Calculated properties

Within r2SCAN+rVV10, Ga4Se3S in P21/m is found to have an incompressibility of 33 GPa.

CsCl-type iron monosilicide was studied in r2SCAN meta-GGA, where its incompressibility equals 271 GPa. Experiment gives it a bulk modulus of 225 GPa (powder, experimental equation of state to 67 GPa).

Heusler LiAg2Sn in Fm-3m was studied in DFT (PBEsol), where its incompressibility equals 75 GPa.

Within r2SCAN+U, Cr6O11 in P-1 is found to have an incompressibility of 222 GPa.

Ni3Sc2Si in R-3m was studied in r2SCAN meta-GGA, where its incompressibility equals 157 GPa.

Within r2SCAN+rVV10, Ti3Sn in Pm-3m is found to have an incompressibility of 112 GPa.

Within r2SCAN meta-GGA, BiIn5Ca2 in P4/mmm is found to have an incompressibility of 43 GPa.

Within r2SCAN meta-GGA, Cu2GaTe3 in Cc is found to have an incompressibility of 57 GPa.